Calculated properties

Formula & Space group & Case & Functional & Remark & Result & experimental value \\
\hline
Ga4Al2Sb2PN3 & Pm, no. 6 & +2.4% strain along [001], no Poisson relaxation & GGA-PBEsol & doubtful & E_strain 4.717 meV atom⁻¹ & - \\
RuIr2Ni & P3m1 & - & MACE-MPA-0 (machine-learned potential) & - & E_form 0.06 eV atom⁻¹ & - \\
Ge3C & P3m1, no. 156 & - & GGA-PBE & - & E_form 0.59 eV atom⁻¹ & - \\
HfZrTiSiO8 & P2, no. 3 & -2% (100) biaxial strain & MACE-MPA-0+D3(BJ) (machine-learned potential) & - & mean atomic volume 11.9 Å³/atom & - \\
V2Mn2Fe11Ge5 (vanadium manganese iron germanide) & R-3m, no. 166 & - & GGA-PBE & - & E_form -0.17 eV atom⁻¹ & - \\
ordered Cd0.5Zn0.5S & P3m1, no. 156 & - & PBE+D3(BJ) & - & calculated min. direct gap 1.573 eV & - \\
ordered Ge0.25Si0.75 & R3m, no. 160 & -3% (0001) biaxial strain & GW (G0W0 from PBE) & - & calculated energy band gap 0.71 eV & - \\
MnPtO3 (manganese platinum oxide) & R3c, no. 161 & - & GGA-PBEsol & - & mean atomic volume 10.9 Å³/atom & - \\
AgCuBr2 (silver copper bromide) & P3m1, no. 156 & +0.5% (0001) biaxial strain & GFN1-xTB (tight binding) & doubtful & hole effective mass (harmonic mean over directions) 2.879 m_e & - \\
orthorhombic-I zirconia & Pbca, no. 61 & - & HSE06@PBE & - & calculated energy band gap 5.54 eV & ZrO2 (P21/c): band gap = 5.5 eV \\
ordered AlP0.5As0.5 & R3m, no. 160 & +2.4% biaxial strain parallel to (0001), zero out-of-plane strain & GGA-PBE & - & mean nearest-neighbour distance 2.441 Å; minimum first-shell coordination distance d_min of As 2.495 Å; maximum distance from As to its first-shell neighbors 2.499 Å & - \\
bismuth sulfide & - & nanosheet & GGA-PBE & without LO-TO splitting & highest optical phonon frequency at Γ 255 1/cm & - \\
spinel hafnium(IV) nitride & - & - & MACE-MPA-0 (machine-learned potential) & - & E_form -1.70 eV atom⁻¹ & - \\
BaSc2SnO6 & R32 & - & MACE-MPA-0+D3(BJ) (machine-learned potential) & - & mean atomic volume 13.7 Å³/atom & - \\
GePb2C2Sn & P3m1 & - & GGA-PBE & - & E_form 1.03 eV atom⁻¹ & - \\
ordered Cd0.8Hg0.2S & I-4, no. 82 & - & GGA-PBEsol & - & hole effective mass (harmonic mean over directions) 0.213 m_e; G_VRH 17.31 GPa; isotropic Young's modulus in the Voigt–Reuss–Hill (VRH) scheme 47.46 GPa; C11 79.72 GPa; C12 48.96 GPa & - \\
CoNi2AgAl4 intermetallic & Pmmm, no. 47 & - & GGA-PBE & - & E_form -0.45 eV atom⁻¹ & - \\
K2HgSiSe4 & I-4, no. 82 & - & GGA-PBE & - & mean atomic volume 31.3 Å³/atom & - \\
PdN6H12O4 & C2/m, no. 12 & at the lattice parameters of NiN6H12O4 & r²SCAN+rVV10 & doubtful: the cells may be in different spin or electronic states, so their differences needn't come from the stated change & D(E) averaged from about 0.4 eV below to about 0.4 eV above E_F 0.222 states/eV per atom & - \\
Fe2Mn intermetallic & P-3m1, no. 164 & - & LDA & not the ground state & D(E) averaged from about 0.2 eV below to about 0.2 eV above E_F 1.627 states/eV per atom; Fermi-surface average of v_F 2.939 10⁵ m/s; largest atomic spin magnetic moment 0.001 μ_B & - \\
ZrWN2 & R-3m & - & revPBE & - & D(E) averaged from about 0.2 eV below to about 0.2 eV above E_F 0.482 states/eV per atom; Fermi-surface average of v_F 5.884 10⁵ m/s & - \\
HfMoNb2Si4 (hafnium molybdenum niobium silicide) & Pmmm, no. 47 & under 20 GPa pressure & GGA-PBE & - & mean atomic volume 14.4 Å³/atom & - \\
In4As3N & P-43m, no. 215 & - & optB86b-vdW & - & mean atomic volume 25.1 Å³/atom & - \\
Sc2MnBiO6 & R3 & - & GGA-PBEsol & - & D(E) averaged from about 0.2 eV below to about 0.2 eV above E_F 0.386 states/eV per atom; spin polarisation near the Fermi level 100 %; largest atomic spin magnetic moment 3.922 μ_B & - \\